Computed values

Formula; Space group; System; Theory; Remark; Result; observed
δ-Y2S3; P21/m; -; BLYP; -; calculated smallest direct gap 1.69 eV; band gap = 2.58 eV (monoclinic)
montebrasite (LiAl(PO4)(OH)); -; -; B3LYP; -; "unit-cell parameter a 5.066 Å; lattice parameter b 5.222 Å; cell length c 7.112 Å; unit-cell parameter α 106.59 deg; interaxial angle β 109.38 deg; unit-cell parameter γ 97.74 deg"; a = 5.18, b = 7.15, c = 5.04 Å (triclinic montebrasite, structure determination from earlier work, on the paper's own axes)
fluorite-type terbium(IV) oxide; -; 4f electrons not frozen in the core; B3LYP; -; volume per atom 12.3 Å³/atom; volume = 11.85 Å³/atom (diffraction)
RbOs2O6; Fd-3m; -; vdW-DF2; -; "longitudinal velocity of sound 5.69 km s⁻¹; shear-wave speed 3.31 km s⁻¹; Debye temp. 438 K"; Debye temperature = 186 K (β-pyrochlore)
1T-CrTe2; P-3m1; -; optB86b-vdW; -; "longitudinal velocity of sound 3.16 km s⁻¹; shear-wave speed 1.71 km s⁻¹; Debye temp. 190 K"; -
TlAsSe2; P2_1/c, no. 14; -; OFR2; -; volume per atom 27.0 Å³/atom; volume = 27.29 Å³/atom (293 K, diffraction)
anatase (titanium(IV) oxide); -; -; HSE06+D3; the highest polar mode's; ν_TO(Γ) 448 cm⁻¹; -
vacancy-ordered double perovskite rubidium hexabromostannate(IV); Fm-3m, no. 225; -; r²SCAN0; -; calculated smallest direct gap 3.44 eV; -
NaCl-type lithium hydride; -; -; vdW-DF2; -; volume per atom 8.2 Å³/atom; volume = 8.45 Å³/atom (diffraction)
defect chalcopyrite CdIn2Te4; I-4; -; rev-vdW-DF2; -; "unit-cell parameter a 6.298 Å; cell length c 12.552 Å"; a = 6.19 Å
zinc-blende aluminium antimonide; -; -; PBE0; -; unit-cell parameter a 6.168 Å; a = 6.136 Å (zincblende, 298 K)
BaMn2P2; I4/mmm; -; revTPSS; -; formation enthalpy -0.82 eV per atom; -
2H-tungsten(IV) selenide; P6_3/mmc, no. 194; -; rev-vdW-DF2; -; volume per atom 20.6 Å³/atom; volume = 20.15 Å³/atom (diffraction)
AlB2-type VB2; P6/mmm; -; hybrid DFT (HSE06); -; volume per atom 7.6 Å³/atom; volume = 7.93 Å³/atom (295 K, diffraction)
γ-nickel; -; -; RPBE; -; "isotropic shear modulus 89.8 GPa; Young's modulus of a randomly oriented polycrystal 231 GPa; isotropic Poisson's ratio 0.286; second-order elastic constant C11 255 GPa; second-order elastic constant C12 142 GPa; second-order elastic constant C13 142 GPa"; shear modulus = 79.3 GPa (cold drawn), Young's modulus = 206 GPa (fcc), Poisson's ratio = 0.31 (293 K), C11 = 247 GPa (fcc), C12 = 152 GPa (fcc, single crystal)
Cs2Sb; Pnma; -; HSE06+D3; -; formation enthalpy -0.55 eV per atom; -
InPS4; I-4; -; DFT (PBE); -; "unit-cell parameter a 5.860 Å; cell length c 9.147 Å"; a = 5.6, c = 9.02 Å (structure determination)
BaGa2Ge2O8; P2_1/c, no. 14; -; HSEsol; -; calculated smallest direct gap 5.37 eV; -
wurtzite aluminium nitride; -; -; rVV10; -; "unit-cell parameter a 3.137 Å; cell length c 5.041 Å"; a = 3.11, c = 4.98 Å (wurtzite)
ScAlO3 perovskite; Pnma; -; DFT (PBE); -; formation enthalpy -3.23 eV per atom; -
sursassite (Mn2Al3Si3O11(OH)3); -; -; r²SCAN+D4; -; formation enthalpy -2.65 eV per atom; -
CsDyCdSe3; Cmcm, no. 63; -; BEEF-vdW; -; volume per atom 33.4 Å³/atom; volume = 31.00 Å³/atom (153 K, diffraction)
cobalt(II,III) sulfide (Co3S4); Fd-3m, no. 227; -; PET-OMat (a learned potential that was trained on PBE), at its own relaxed structure and not DFT's; -; formation enthalpy -0.43 eV per atom; formation enthalpy = -347.5 kJ/mol (linnaeite, 298 K)
NaBa2Cu3S5; C2/m, no. 12; r2SCAN-optimized structure; r²SCAN0; -; calculated smallest direct gap 2.92 eV; -
Cs2ZnGe3Te8; P2_12_12_1, no. 19; -; revPBE+D3; -; volume per atom 34.6 Å³/atom; volume = 35.86 Å³/atom (293 K, diffraction)
cubic caesium silver bismuth bromide; -; -; DFT (PBEsol); the highest polar mode's; ν_TO(Γ) 145 cm⁻¹; -
inverse spinel magnesium ferrite; Imma, no. 74; -; HSE06+D3; "D3 may have made this false; of the electrons alone, at long wavelengths"; "n 2.16; optical birefringence 0.0674"; MgFe2O4 (spinel, Fd-3m): refractive index = 2.38 (at 589 nm)
CuSe3Br; Pmna, no. 53; -; vdW-DF-cx; -; formation enthalpy -0.12 eV per atom; -
zinc-blende AlP; F-43m; -; r²SCAN+rVV10; -; static ε_r 9.5; static permittivity = 9.8 (300 K)
chalcopyrite AISe; I-42d, no. 122; -; BLYP; -; formation enthalpy -0.48 eV per atom; formation enthalpy = -241.8 kJ/mol
In4(P2S6)3; P2_1/c, no. 14; -; B3LYP; it relaxed far from the starting structure; formation enthalpy -0.41 eV per atom; -
MnAl2O4 spinel; Fd-3m; -; HSE06+D3; D3 may have made this false; bulk modulus 211 GPa; bulk modulus = 200 GPa (single crystal, Brillouin scattering)